DFT results

ZnCr2Se4 [Fd-3m]; r2SCANh; theoretical band gap 1.28 eV; vs measured: band gap 1.3 eV (295 K, optical)
sulvanite-type Cu3NbSe4, with r2SCAN cell and atomic positions; B3LYP; theoretical band gap 2.61 eV; vs measured: band gap 2.14 eV (powder, optical absorption)
tetragonal Na3SbS4; PBE+D3; theoretical band gap 1.84 eV
NbI5 [P-1, no. 2], after r2SCAN+rVV10 structural relaxation; r2SCANh; theoretical band gap 1.35 eV; vs measured: NbI5 (phase not stated): band gap 1.0 eV
Ba2InSbSe5 [Cmc2_1, no. 36]; r2SCAN0; theoretical band gap 2.37 eV; vs measured: band gap 1.92 eV (powder)
LiBO2 [P21/c]; HSE06+D3; theoretical band gap 7.72 eV; vs measured: optical gap 7.56 eV (vacuum-UV transmission cutoff)
rock-salt CaO [Fm-3m]; LAK; theoretical band gap 4.34 eV; vs measured: band gap 7.0 eV
La2MgTiO6 [P2_1/c, no. 14], with r2SCAN cell and atomic positions; TASK; theoretical band gap 4.12 eV